Calculated properties

Crystal, Space group, Case, Method, Remark, Result, lab value
tetragonal SnTiO3, P4mm, -, PBEsol+U, doubtful, electron effective mass m* 1.10 m_0, -
trigonal HfZrTaN3, P3m1, -, DFT-LDA, -, mean density of states in a window of roughly ±0.2 eV centred on E_F 0.333 states/eV per atom, -
monoclinic Li4YTaO6, C2, -, HSE06@PBE, -, calculated bandgap energy 5.88 eV, -
tetragonal CaCo2Ge2, I4/mmm, -, DFT-LDA, -, mean density of states in a window of roughly ±0.2 eV centred on E_F 0.437 states/eV per atom, -
monoclinic YIn2N3, C2/c, -, r2SCAN meta-GGA, -, mean bond length between the In site and its 6 nearest neighbours 2.360 Å, -
cubic bismuth(III) fluoride (BiF3), Fm-3m, initial space group: Fm-3m, PBE+D3(BJ), -, energy relative to the Pnma phase 233.6 meV/atom, -
orthorhombic TaRuRhCo, Pmmm, -, DFT (PBE), -, calculated bandgap energy 0.00 eV, -
orthorhombic SiSe2, Ibam, "+1.5% biaxial strain in the (001) plane, other dimensions held", PBEsol+D3, doubtful: it relaxed to a cell whose proportions differ from the given one's by over 8%, electron effective mass m* 0.51 m_0, -
rhombohedral magnesium germanium nitride (MgGeN2), R3m, -, PBE+D3(BJ), -, calculated bandgap energy 0.19 eV, "MgGeN2 (Pna21): band gap = 4.28 eV (film, optical transmittance)"
Al4P2AsSb, Pmm2, -, DFT (PBEsol), without LO-TO splitting, maximum zone-center phonon frequency (no LO-TO splitting) 400 cm^-1, -
rhombohedral ZrMoN2, R-3m, in the ZrTiN2 lattice, DFT (PBEsol), -, mean density of states in a window of roughly ±0.2 eV centred on E_F 0.497 states/eV per atom; mean magnitude of the group velocity on the Fermi surface 5.333 10⁵ m/s, -
MnS, P63/mmc, at 10 GPa, DFT-LDA, -, mean density of states in a window of roughly ±0.2 eV centred on E_F 0.381 states/eV per atom; maximum local spin moment 2.616 μ_B, "MnS (α, Fm-3m) at ambient pressure: ordered moment = 5 μB (for Mn, low temperature, neutron diffraction)"
MnBi2S4, -, "ultrathin sheet, biaxial strain ε_∥ = +1%", WC, -, electron affinity (EA) 4.82 eV, -
CaMg2Sb2, P-3m1, -1.2% uniaxial strain along [1-100], PBE+D3, -, calculated bandgap energy 0.89 eV, -
cubic calcium ruthenium trioxide (CaRuO3), Pm-3m, in the CaSnO3 lattice, rSCAN, -, calculated bandgap energy 0.00 eV, "unstrained CaRuO3 (Pnma): band gap = 0 eV (a metal, no gap)"
WTiO4, Cmmm, +1% uniaxial strain along [001], MACE-MPA-0 (machine-learned potential), doubtful: it relaxed to a cell whose proportions differ from the given one's by over 8%, average volume per atom 11.6 Å3/atom, -